Computed values

- Pb$_{3}$CGe$_{2}$ in P3m1: PW91 density of states within about 0.2 eV of the Fermi level 0.280 states/eV per atom
- Pd$_{2}$NiPtGe$_{4}$ in Pm: PBEsol volume 15.3 Å³/atom
- yttrium tantalate in P-4m2: PBE (remark: doubtful: it includes the strain energy of another functional's geometry) formation energy -3.19 eV/atom [experimental value: YTaO4 (M' monoclinic, P2/c): formation enthalpy -2067 kJ/mol (powder, 298 K, oxide melt solution calorimetry with literature oxide enthalpies)]
- ScZnInO4 in R3m, +1.5% biaxial strain in the (0001) plane: PET-OMat-S (machine-learned potential) volume 13.3 Å³/atom
- PbSnO$_{2}$ in Cmc2$_{1}$, under an applied pressure of 3 GPa: rVV10 (remark: doubtful) hole mass (harmonic mean over directions) 1.948 m_e
- iron diboride in Pnma, (010)-plane biaxial strain: +2%: PET-OMat-S+D3(BJ) (machine-learned potential) volume 7.3 Å³/atom [experimental value: unstrained FeB2 (P6/mmm): volume 8.12 Å³/atom (diffraction)]
- Bi2Ga4Se6Te3, sheet, on the lattice of Bi2Sb4Se6Te3: r²SCAN electron affinity 5.56 eV
- LuLiH$_{2}$F$_{2}$ in R3m, under an applied pressure of 8 GPa: PBEsol lattice constant a 3.580 Å, lattice constant c 16.32 Å, density 6.106 g/cm³, mean distance to the nearest neighbour 2.081 Å
- Mo2AlC MAX phase in P63/mmc: PBE formation energy -0.21 eV/atom
- Rh3Si2 in P-3m1, -3% biaxial strain in the (10-10) plane: MACE-MPA-0 (machine-learned potential) energy relative to the unstrained cell 26.24 meV/atom, mean in-plane stress, positive in tension -10.32 GPa
- antimony selenide, 2D slab: PBE+D4 mean in-plane Young's modulus of the sheet 68.51 N/m
- SnGeSi2O8 in Cmmm, +0.8% biaxial strain in the (001) plane: HSE03 calculated smallest direct gap 3.647 eV
- TiNb3Ru4 in P4/mmm, -3.6% biaxial strain in the (001) plane: PBE lattice constant a 6.132 Å, lattice constant c 3.302 Å, density 9.774 g/cm³, mean distance to the nearest neighbour 2.708 Å, shortest distance from Nb to its first shell of neighbours 2.725 Å, longest distance from Nb to its first shell of neighbours 3.302 Å
- IrPt3Si4 in Pm, +2.4% biaxial strain in the (010) plane, other dimensions held: r²SCAN density of states within about 0.2 eV of the Fermi level 0.239 states/eV per atom, energy relative to the unstrained cell 23.22 meV/atom, mean in-plane stress, positive in tension 9.801 GPa
- GdTaP$_{2}$Cl$_{2}$ in R-3m: PET-OMat-S (machine-learned potential) formation energy -0.68 eV/atom
- wurtzite aluminum nitride in P6$_{3}$mc, under uniaxial strain of -2.4% in the [11-20] direction: GW (G0W0@PBE) calculated smallest direct gap 5.963 eV [experimental value: unstrained AlN (wurtzite, P63mc): band gap 6.2 eV (298 K)]